Calculated properties

Formula, Space group, System, Functional, Calculated band gap [eV], experiment
hexagonal ordered W0.5Mo0.5Se2, "P-6m2, hexagonal", biaxially strained by +1% in the (0001) plane, r2SCAN+D3(BJ), 0.89, "W0.5Mo0.5Se2 (monolayer, P63/mmc): optical gap = 1.57 eV (monolayer, 300 K, photoluminescence)"
rhombohedral ordered In0.5Sc0.5N, "R3m, rhombohedral", constrained to the InGaN2 lattice, DFT-PBE, 1.64, -
tetragonal Al3As2Sb, "I-4m2, tetragonal", -, HSEsol, 1.81, -
tetragonal ordered HgCl0.5I0.5, "I4mm, tetragonal", uniaxial strain ε = +3% along [110], HSE06@PBE, 2.63, -
CsCu2I3, Cmcm, -, HSEsol, 3.33, -
orthorhombic ordered AlP0.25As0.75, "Pmm2, orthorhombic", biaxially strained by +0.75% in the (001) plane, DFT-PBEsol, 1.24, -
monoclinic GeSi2O6, "C2, monoclinic", constrained to the SnSi2O6 lattice, HSE06@PBE, 6.21, -
NaTa2S4, -, sheet, PBE+SOC, 0.00, -
hexagonal AlMoCo6, "P-6m2, hexagonal", -, DFT-PBEsol, 0.00, -
orthorhombic Sc2AlN3, "Immm, orthorhombic", -, SCAN, 0.91, -
tetragonal ordered Hf0.75Zr0.25Se2, "P-42m, tetragonal", -, DFT-PBE, 0.41, -
orthorhombic ordered PbS0.125Se0.875, "Amm2, orthorhombic", -, RPBE, 0.25, -
trigonal lanthanum aluminum oxide, "P3m1, trigonal", -, GW (G0W0 from PBE), 3.15, LaAlO3 (amorphous): band gap = 5.6 eV
gray antimony (Sb), -, uniaxial strain ε = +1% along [11-20], DFT (LDA), 0.00, unstrained Sb (amorphous): band gap = 0.1 eV
monoclinic Cs2CdZnO3, "Pc, monoclinic", biaxially strained by +3% in the (100) plane, DFT-PBEsol, 0.74, -
monoclinic Y2SiGeO7, "Cm, monoclinic", "-3% strain along [010], no Poisson relaxation", DFT-r2SCAN, 5.18, -
monoclinic Se3Cl2, "P21/c, monoclinic", -, SCAN, 1.84, -
orthorhombic ZrNb2Si2Ge, "Cmmm, orthorhombic", at p = 15 GPa, DFT-PBE, 0.00, -
hexagonal ruthenium monosilicide, "P63/mmc, hexagonal", wurtzite starting geometry, DFT (LDA), 0.00, RuSi (P213): band gap = 0.26 eV (electrical transport)
rhombohedral ordered LiTa0.5Nb0.5O3, "R-3, rhombohedral", at p = 3 GPa, HSE06@PBE, 4.79, -
monoclinic Sb6C5O5, "Cm, monoclinic", -, HSEsol, 0.57, -
orthorhombic MgPb2S2Se, "Imm2, orthorhombic", biaxially strained by -1.5% in the (001) plane, DFT-PBEsol, 0.40, -
příbramite (copper antimony diselenide), -, biaxially strained by -3% in the (010) plane, HSE06+D3(BJ), 1.08, "CuSbSe2 (orthorhombic, Pnma): optical gap = 1.05 eV (single crystal, solvothermally grown)"
tetragonal Al3PAs2, "I-4m2, tetragonal", uniaxial strain ε = +3.6% along [001], HSE06@PBE, 2.00, -
Ge3Si3N8, R3, "+2.4% biaxial strain in the (10-10) plane, other dimensions held", DFT-PBE, 2.19, -
rhombohedral BiSbSe2Te, "R3m, rhombohedral", biaxially strained by +1.5% in the (0001) plane, r2SCAN+D3(BJ), 0.71, "unstrained BiSbSe2Te (alloy, R-3m): band gap = 0.26 eV (5 K, onset of infrared transmittance)"
tetragonal SrNiSnH, "P4/nmm, tetragonal", biaxially strained by +1.2% in the (100) plane, vdW-DF2, 0.00, -
trigonal ordered In0.25Ga0.75Se0.5S0.5, "P3m1, trigonal", -, r2SCAN+D4, 1.38, -
monoclinic ordered Ba0.5Ca0.5Sb2, "Pm, monoclinic", biaxially strained by -1% in the (100) plane, DFT-PBEsol, 0.00, -
spinel zinc gallium oxide, "Fd-3m, cubic", uniaxial strain ε = +1.2% along [111], DFT (LDA), 2.50, -
cubic Nb6AlAs, "Pm-3, cubic", -, optB88-vdW, 0.00, -
SnMgO2, P4mm, at 4 GPa, PBE0@PBE, 2.22, -